Simulation summary

In experiments on NbC (Fm-3m), the volume is 11.16 Å³/atom (diffraction).
Task: estimate the PET-OMat-S (machine-learned potential) result for orthorhombic niobium(IV) carbide (NbC) (Immm).
Answer: mean atomic volume 11.4 Å³/atom

When C5H6N2O5 (P-1) is measured, the volume is 9.51 Å³/atom (298 K, diffraction).
Task: estimate the rVV10 result for C5H6N2O5 (P-1).
Answer: mean atomic volume 9.1 Å³/atom

Task: estimate the PET-MAD-S 1.6 (machine-learned potential) result for rhombohedral intermetallic AuCd<sub>5</sub>Ga<sub>4</sub> (R-3m).
Answer: mean atomic volume 19.8 Å³/atom

Q: What does PET-OMat-S (machine-learned potential) give for orthorhombic CSi<sub>5</sub> (C222) ((010) plane strained biaxially by +1.5%)?
A: The mean atomic volume is 16.8 Å³/atom.

Task: estimate the BEEF-vdW result for tetragonal intermetallic CoAu<sub>4</sub>Mg<sub>3</sub> (I4/mmm).
Answer: mean atomic volume 17.5 Å³/atom

Task: estimate the r2SCAN result for tetragonal intermetallic IrNi<sub>6</sub>Cu (P4/mmm).
Answer: mean atomic volume 11.2 Å³/atom

Measurements on unstrained Al4C4Si (P63mc) find a volume of 11.20 Å³/atom (298 K, diffraction).
Q: What does HSE06 give for hexagonal Al<sub>4</sub>C<sub>4</sub>Si ((0001) plane strained biaxially by -2%)?
A: The mean atomic volume is 10.8 Å³/atom.

Q: What does MS-B86bl give for triclinic Ag<sub>2</sub>BaSe<sub>3</sub>SnTe (P1)?
A: The mean atomic volume is 31.3 Å³/atom.